DFT results

perovskite YTiO3 (Pnma)
functional: r2SCAN+D4
bulk elastic modulus: 197 GPa
expt.: bulk modulus = 163 GPa (GdFeO3-type perovskite, isothermal, from high-pressure compression)

orthorhombic AuCdCsS2 (Cmme, orthorhombic)
functional: PBE+D3
V/N: 27.8 Å³/atom
expt.: volume = 27.93 Å³/atom (diffraction)

LiCrGe2O6 (P21/c)
functional: RPBE
bulk elastic modulus: 87 GPa

orthorhombic palladium disulfide (Pbca, orthorhombic)
functional: GGA-PBE
calculated Eg: 0.71 eV
expt.: band gap = 0.7 eV